First-principles data

At the DFT (LDA) level, rhombohedral ordered Cd0.5Zn0.5Te0.75Se0.25 (R3m) shows a bulk elastic modulus of 51 GPa.
At the DFT-PBEsol level, a Fe-on-Ga substitution in 2H-GaAs (25% Fe-doped) shows a largest local spin magnetic moment μ_spin of 2.661 Bohr magnetons.
At the r2SCAN+rVV10 level, a neutral Li interstitial in NaLiTaNbO6 (R3) (40-atom cell, from the pure elements) (remark: doubtful: it includes the strain energy of another functional's geometry) shows a ΔEf of -0.53 eV.
According to SCAN, a substitutional Sb impurity in β-tin Si (I4_1/amd) (1-in-48 replacement) (remark: doubtful: it includes the strain energy of another functional's geometry) has a substitution energy E_sub of 0.67 eV.
According to DFT (LDA), the rhombohedral ordered W0.25Mo0.75 (0001) surface (R-3m) (t_film = 3.7 Å) (remark: doubtful: it includes the strain energy of another functional's geometry) has a surface energy per unit area of 3.71 J/m2.
According to HSEsol, the wurtzite H4NF (10-10) surface (t_film = 7.5 Å) has a calculated direct gap Eg,dir of 7.479 eV.
At the PET-OMat-S (machine-learned potential) level, a Hg-on-Al substitution in monoclinic ordered Ga0.5Al0.5Sb (Cm) ((11-20)-oriented, in-plane biaxial strain of -1.5%, 1 of 8 sites doped) shows a substitution energy E_sub of 0.80 eV.
According to DFT-PBEsol, a two-dimensional crystal of NbS2I2 has a conduction band minimum below the vacuum level of 4.01 eV.
At the DFT-PBE level, the (001) surface of Sc2AlN3 (Immm) (13.7 Å film) shows an IP of 3.37 eV.
According to DFT-r2SCAN, a Ni-on-Li substitution (site 2 of 3) in tetragonal ordered Li3OCl0.5Br0.5 (P4/mmm) (1-in-18 replacement) has a substitution energy E_sub of 3.07 eV.
At the DFT-PBE level, diamond-cubic Ge (Fd-3m) shows a cell volume per atom of 24.1 Å3/atom. In experiments on it, the volume is 22.63 Å³/atom (298 K, diffraction).
At the SevenNet-0+D3(BJ) (machine-learned potential) level, SnSiO4 (Pnc2) (remark: doubtful: it relaxed to a cell whose proportions differ from the given one's by over 8%) shows an enthalpy of formation of -2.14 eV atom⁻¹.
At the HSE06@PBE level, 2H-WSSe (P6_3mc) shows a calculated band gap Eg of 1.36 eV. When WSSe (P3m1) is measured, the optical gap is 1.9 eV (film, 1 layer, 0 K, photoluminescence).
At the DFT-PBE level, In (Fm-3m) shows a density of states within about 0.4 eV of the Fermi energy of 0.500 states/eV per atom.
At the RPBE level, a (010) thin film of palladium nickel silicide PdNiSi2 (thickness ≈ 11 Å, indices referred to the ordered cell, Ge substituted for the outermost Si) shows a work function Φ of 4.42 eV.
At the DFT-PBEsol level, a neutral native Pt interstitial in hexagonal intermetallic LaPt5 (P6/mmm) (calculated in a cell of 36 atoms) shows a density of states within about 0.4 eV of the Fermi energy of 0.657 states/eV per atom.
According to PW91, the tetragonal cesium iron arsenide CsFe2As2 (101) surface (I4/mmm) (t_film = 7.2 Å) has a density of states within about 0.2 eV of the Fermi energy of 0.747 states/eV per atom, a spin polarisation near the Fermi level of -45.58 % and a largest local spin magnetic moment μ_spin of 2.395 Bohr magnetons.
At the DFT (LDA) level, GeSi9 (R3m) shows a calculated widest band gap in the vicinity of the Fermi level of 0.513 eV and a calculated HOMO-LUMO gap of 0.513 eV.
According to DFT-PBE, a neutral native Hg interstitial in rhombohedral ordered HgSe0.25Te0.75 (R3m) (calculated in a cell of 32 atoms) (remark: doubtful) has a total spin magnetic moment of the cell of 0.176 Bohr magnetons and a largest local spin magnetic moment μ_spin of 0.043 Bohr magnetons.
According to r2SCAN+rVV10, monoclinic Pb3Sn3S3Te2Se (Cm) has a mixing energy relative to PbSnSSe and PbSnSTe in the R3m structure of 4.245 meV per atom.
According to PBE+rVV10L, monoclinic titanium molybdenum tungsten germanide TiMoW2Ge8 (Pm) has a density of states within about 0.4 eV of the Fermi energy of 0.344 states/eV per atom.
At the DFT-PBEsol level, the rhombohedral GePbCSn (11-20) surface (R3m) (t_film = 4.1 Å) shows a surface energy per unit area of 0.58 J/m2.
According to DFT-PBEsol, a neutral vacancy on the C sublattice (site 1 of 5) in trigonal SiC (P3m1) (Si-rich environment, 40 atoms per supercell) has a ΔEf of 3.49 eV.
According to DFT (LDA), monoclinic ordered Mg0.5Zn0.5O (Cm) has an a of 11.57 Å, a lattice parameter b of 3.234 Å, a lattice constant c of 5.548 Å, a density ρ of 4.409 g/cm³, a mean nearest-neighbour (NN) spacing of 1.947 Å and a cell angle beta (conventional cell) of 118.0 °.